Simulation summary

DFT-r2SCAN gives CeNi2Si2 [I4/mmm] a volume of 15.4 Å³/atom. As measured, it has a volume of 15.60 Å³/atom (diffraction).
DFT-PBE predicts that lithium hydrogen sulfate (LiHSO4) [P2_1] has a net moment of 0.00 μB/atom.
DFT-r2SCAN predicts that Mn3 N3 Sc1 [Cmcm] has a net moment of 0.00 μB/atom.
DFT-HSE06 predicts that In2 Po2 Te1 [Cc] has a computed least direct gap of 0.66 eV.